Simulation summary

## rhombohedral terbium gallium borate (TbGa3(BO3)4) in R32, No. 155
a search for surface states (r2SCAN) results
remark: 4f levels left out
calculated intrusion of empty surface bands into the bulk gap: 0.67 eV
calculated extent of occupied surface states into the band gap: 0.88 eV
calculated total extent of surface states into the band gap: 1.55 eV

## rhombohedral RbIrS2 in R-3m, No. 166
G0W0 from r2SCAN (with r2SCAN's spin-orbit coupling added) results
calculated minimum direct band gap (G0W0+SOC): 2.34 eV
smallest vertical gap minus band gap by single-shot GW including spin-orbit effects: 0.15 eV

## cubic CaPt3 in Pm-3m, No. 221, (111) face
the study of adsorption in HSE06 (starting from r2SCAN's structures) results
H adsorption energy (HSE06): -0.944 eV
E_ads of CO (HSE06): -2.36 eV
difference in adsorption energy (H minus CO) at the HSE06 level: 1.42 eV

## rhombohedral Y4Te2Se in R-3m, No. 166, (10-11) face
r2SCAN results
WF: 3.1 eV

## Nb6Si5 in Ibam, (001) surface
r2SCAN results
WF: 3.6 eV

## orthorhombic Ca5In2Bi6 in Pbam, No. 55
r2SCAN+rVV10 results
bulk modulus: 36 GPa

## hexagonal lanthana
r2SCAN+rVV10 results
bulk modulus: 125 GPa
experiment: bulk modulus = 113 GPa (powder, high-pressure equation of state)

## Ca2RhZn3 in R-3m, (21-31) surface
r2SCAN results
WF: 3.0 eV

## Y2Zr3Ge4 in Pnma
r2SCAN results
magnetization M: 0.2 μB per atom

## hexagonal InZr3N2 in P63/mmc, No. 194, (0001) face, slab: large
BEEF-vdW, on RPBE's structures results
CO adsorption energy (BEEF-vdW): -3.34 eV

## AgZn2InTe4 in I-42m
derived from a search for surface states (r2SCAN+rVV10) results
remark: may differ on a face or cut of like energy
semilocal Eg(surface)/Eg(bulk): 95 %

## orthorhombic triniobium aluminide (Nb3Al) in Cmcm, No. 63, (001) face, slab: large
r2SCAN results
chlorine adsorption energy calculated with the r²SCAN functional: -2.60 eV
ΔE_ads(OH) at the r²SCAN level: -2.11 eV
r2SCAN adsorption energy of Cl relative to that of OH: -0.496 eV